First-principles data

## cubic IrCrVSi [F-43m, cubic], In replacing Si, with 25% indium
r²SCAN results
unit cell dimension a: 5.931 Å
doped-site bond distance d_avg, averaged over the 8 nearest neighbours: 2.636 Å
change in cell volume per atom: 4.469 %

## monoclinic BiFePb2O6 [C2/m, monoclinic], (0 1 0) surface, 5.7 Å thick layer
HSE06 results
remark: not the ground state
electron affinity: 4.04 eV

## tetragonal Cd4MgSe5 [I-4, tetragonal], (1 0 0) surface, 4.8 Å thick layer
HISS results
electron affinity: 4.06 eV

## M-TaYO4 [C2/c, monoclinic], Fe replacing Ta, 1 of 4 replaced
PBEsol results
remark: doubtful
calculated largest energy gap near the Fermi level: 0.972 eV
lab value: undoped TaYO4 (C2/c): optical gap = 5.0 eV (single crystal, absorption edge from Tauc plots of polarized transmittance)

## tetragonal W3Ta2 [P4/mmm, tetragonal]
PBEsol results
near-Fermi-level density of states (DOS, window half-width ≈ 0.4 eV): 0.572 states/eV per atom

## orthorhombic BeSiN2 [Pna2_1, orthorhombic], Te replacing Be, 1 of 8 replaced
r2SCAN-L results
remark: doubtful: it includes the strain energy of another functional's geometry
energy of substitution: 10.62 eV

## orthorhombic AuCa5Si2 [Fmmm, orthorhombic], Bi replacing Si, 1 of 8 replaced
PBEsol results
remark: doubtful: the average over energy may be far from the value at the Fermi level itself, and can even change the other way
near-Fermi-level density of states (DOS, window half-width ≈ 0.4 eV): 0.564 states/eV per atom

## rhombohedral Hf2SnSrO6 [R3, rhombohedral], neutral O vacancy (next to 2 Hf and 1 Sn), 30-site supercell
HSE06 results
calculated largest energy gap near the Fermi level: 1.819 eV
calculated highest occupied to lowest unoccupied eigenvalue gap: 1.819 eV

## Ca2MgS3 [P-3m1]
r²SCAN results
conduction-band effective mass: 0.45 mₑ

## tetragonal Ti2Sr2O5 [P4/mmm, tetragonal], neutral Sr vacancy (8-fold site), 36-site supercell
r²SCAN results
near-Fermi-level density of states (DOS, window half-width ≈ 0.4 eV): 0.355 states/eV per atom

## orthorhombic TiCdN2 [Pna2_1, orthorhombic]
PBEsol results
E_f: -0.77 eV/atom

## orthorhombic ZnSr2PAs [Cmc2_1, orthorhombic], (1 1 0) surface, 12.2 Å thick layer
PBEsol results
calculated minimum vertical band gap: 0.721 eV

## orthorhombic GaInSe2 [Pmm2, orthorhombic], two-dimensional (2D) nanosheet, layer number N = 1
vdW-DF2 results
E_f: -0.48 eV/atom

## orthorhombic Zn2CdSTe2 [Imm2, orthorhombic]
PET-OMAD-S (machine-learned potential) results
remark: without LO-TO splitting
highest-frequency Γ mode without LO–TO splitting: 254 cm⁻¹

## RuNiGeSi [P21]
r²SCAN results
E_f: -0.39 eV/atom

## tetragonal scheelite VBiO4 [I4_1/a, tetragonal], Mn replacing vanadium, 1 of 4 replaced
LDA results
calculated largest energy gap near the Fermi level: 0.723 eV
calculated highest occupied to lowest unoccupied eigenvalue gap: 0.723 eV

## rhombohedral InK3Cl6 [R-3, rhombohedral], neutral Cu interstitial defect, vs. pure elements, 30 atoms/cell
PBEsol+D3(BJ) results
remark: doubtful: it includes the strain energy of another functional's geometry
formation energy: 1.94 eV

## rhombohedral AlTi3C [R-3m, rhombohedral]
r²SCAN results
near-Fermi-level density of states (DOS, window half-width ≈ 0.4 eV): 0.651 states/eV per atom

## triclinic Ga7InAs2Sb6 [P1, triclinic], neutral Sb vacancy (site 2 of 6), vs. pure elements, 32 atoms/cell
LDA results
remark: doubtful: it includes the strain energy of another functional's geometry
formation energy: 3.24 eV

## CsTlBr2 [R-3m], Te substituting for Br, 1 in 14
HSE06 results
calculated largest energy gap near the Fermi level: 2.481 eV
calculated highest occupied to lowest unoccupied eigenvalue gap: 0.680 eV
total magnetization of the cell: 1 μB
largest on-site spin moment: 0.491 μB

## monoclinic Au2ClF3 [C2, monoclinic]
HSE06+D3(BJ) results
remark: doubtful
calculated VBM–CBM gap: 0.37 eV

## SrMg6Ag2 [P4/mmm], Y substituting for Sr, 1 in 4
PET-OMat-S (machine-learned potential) results
energy of substitution: 0.20 eV

## Ti5Hf2C2N5 [C2/m], neutral Hf-on-Ti antisite (site 1 of 3), 42-atom cell
r²SCAN results
near-Fermi-level density of states (DOS, window half-width ≈ 0.4 eV): 0.319 states/eV per atom

## cubic Mn11Si5 [Pm-3m, cubic], neutral Mn vacancy (next to 8 Mn), 32-site supercell
r²SCAN results
average outward displacement of the defect's nearest neighbors: -0.126 Å
largest displacement of a host atom: 0.126 Å

## Cd4HgS3Se2 [Imm2], (010) surface, 10.5 Å film
LDA results
E_vac − E_VBM: 5.85 eV

## InGa4As5 [Cm], (010) surface, 6.1 Å film
r²SCAN results
electron affinity: 4.66 eV

## NiBa2F6, thin (0001)-oriented layer, ~9 Å thick, indexed on the ordered crystal's axes, outermost Ba replaced by Pb
TASK results
largest on-site spin moment: 1.752 μB

## Ca2Pt4CuGe3 [P-4m2], neutral Pt vacancy (site 3 of 3), 30-atom cell, from the pure elements
PBEsol results
formation energy: 1.37 eV

## monoclinic PbFrSb [C2/m, monoclinic]
SG4 results
remark: doubtful: it includes the strain energy of another functional's geometry
E_f: -0.23 eV/atom

## CsVS3 [P-1], (100) surface, 10.3 Å film
HSE06 results
largest on-site spin moment: 1.313 μB

## In2HfO5 [Cmcm], (001) surface, 5.4 Å film
r²SCAN results
surface energy: 1.32 J m⁻²

## monoclinic Ca4Sr3Ba2 [C2/m, monoclinic], neutral Ca vacancy (next to 2 Ba, 4 Ca and 6 Sr), 36-site supercell
HSE06 results
near-Fermi-level density of states (DOS, window half-width ≈ 0.4 eV): 1.089 states/eV per atom